compound	space group	system	functional	result	experiment
MgLa2Y	P4mm	-	PBEsol+U	density of states within about 0.2 eV of the Fermi level 1.242 states/eV per atom; mean Fermi velocity 2.889 10⁵ m/s	-
Ni5Pd3Ag2	C2	-	EAM (force field)	bulk modulus 141 GPa	-
NbAg4	I4/m	-1% biaxial strain in the (001) plane	LAK	density of states within about 0.2 eV of the Fermi level 0.855 states/eV per atom	-
HfMoNiSi2	I-4m2	in the unit cell of HfCoNiSi2	HSE06 hybrid DFT	lowest optical phonon at the zone centre (negative if imaginary) 128.5 cm⁻¹	-
LiCu2P2	I4/mmm	-	r2SCAN meta-GGA	formation energy -0.4 eV/atom	-
Mo3N	R-3c	-	DFT (PBEsol)	density of states within about 0.2 eV of the Fermi level 0.711 states/eV per atom	-
bismuth sulfochloride	P3m1	-	HSE06+D3	volume 29 Å³/atom	BiSCl (Pnma): volume = 25.79 Å³/atom (diffraction)
MgHgS2	R-3m	external pressure of 4 GPa	HSE06 hybrid DFT	lattice constant a 3.815 Å; lattice constant c 21.34 Å; density 5.353 g/cm³; mean distance to the nearest neighbour 2.356 Å; shortest distance from S to its first shell of neighbours 2.295 Å; longest distance from S to its first shell of neighbours 2.539 Å	-
AlGaTe3	P21/m	-	rVV10	lowest optical phonon at the zone centre (negative if imaginary) 19.46 cm⁻¹	-
zinc-blende aluminum arsenide	-	+0.75% equibiaxial strain in (110)	evGW0@r2SCAN	calculated smallest direct gap 3.160 eV	unstrained AlAs (zincblende, F-43m): smallest direct gap = 3.02 eV (300 K)
NbVAu2Al2	C2/m	-	DFT-LDA	density of states within about 0.4 eV of the Fermi level 0.827 states/eV per atom; spin polarisation near the Fermi level 15.13 %; largest spin moment on one atom 1.432 μB	-
YNiSi2	Amm2	-	DFT-LDA	density of states within about 0.2 eV of the Fermi level 0.507 states/eV per atom; mean Fermi velocity 3.500 10⁵ m/s	-